Benchmark for C31H27NO (P1)

### Volume
| source | value | notes |
|---|---|---|
| measured | 9.54 Å³/atom | 293 K, diffraction |
| CHGNet 0.3.0+D3(BJ) (machine-learned potential) | 8.711 Å³/atom | calculated |
| rVV10 | 9.134 Å³/atom | calculated |